Simulation summary

Within PBEsol, 2H-LiNbS₂ is found to have a calculated electronic band gap of 0.65 eV.

The (110) surface of rock-salt LiCl (Fm-3m) (14.3 Å film) was studied in r²SCAN, where its calculated electronic band gap equals 5.98 eV. In experiments on bulk LiCl (Fm-3m), the band gap is 9.4 eV.

SrMg₂N₂ (P3̄m1, no. 164) was studied in PBE0@PBE, where its calculated electronic band gap equals 3.42 eV.

AgAl₅ (P2/m, no. 10) was studied in r²SCAN, where its calculated electronic band gap equals 0.00 eV.

trigonal tellurium (0001) (film thickness 9.9 Å) was studied in HSE03, where its calculated electronic band gap equals 0.00 eV. When bulk Te (P3121) is measured, the band gap is 0.34 eV (300 K).

Within optB88-vdW, CoNi (101̄0) (R3̄m, no. 166) (film thickness 3.5 Å) is found to have a calculated electronic band gap of 0.00 eV.

The (010) surface of TiNbO4 (Cmmm) (10.2 Å film) was studied in WC, where its calculated electronic band gap equals 0.00 eV.

Within PBE, FePtNi (112̄0) (P3m1, no. 156) (film thickness 6.7 Å) is found to have a calculated electronic band gap of 0.00 eV.